First-principles data

We ran HSE06 on CsSiI$_{3}$ in R3m, No. 160 and found that its calculated energy gap is 0.67 eV.
When AuSiSb in R3m, No. 160 is calculated with HSE06, the calculated energy gap is 1.10 eV.
When BiRhO$_{3}$ in R3c, No. 161 is calculated with r2SCAN, the calculated energy gap is 0.78 eV. In the lab, BiRhO3 (Pnma) shows a band gap of 1.3 eV (powder, diffuse reflectance).
When Na$_{4}$CdP$_{2}$ in R$\bar{3}$m, No. 166 is calculated with HSE06, the calculated energy gap is 1.46 eV.